NiZnC4N4 (P42/mcm): theory against experiment

Lattice constant c: calculated: DFT-HSE06 12.94 Å | experiment: 12.987 Å (single crystal, 300 K, single-crystal X-ray diffraction)
Lattice constant a: calculated: DFT-HSE06 5.322 Å | experiment: 5.263 Å (single crystal, 300 K, single-crystal X-ray diffraction)
Highest zone-center phonon (calculated without LO-TO splitting): calculated: DFT-r2SCAN 2273 cm⁻¹; PET-OMat-S (machine-learned potential) 2255 cm⁻¹ | experiment: 2214 cm⁻¹ (powder, Raman spectroscopy)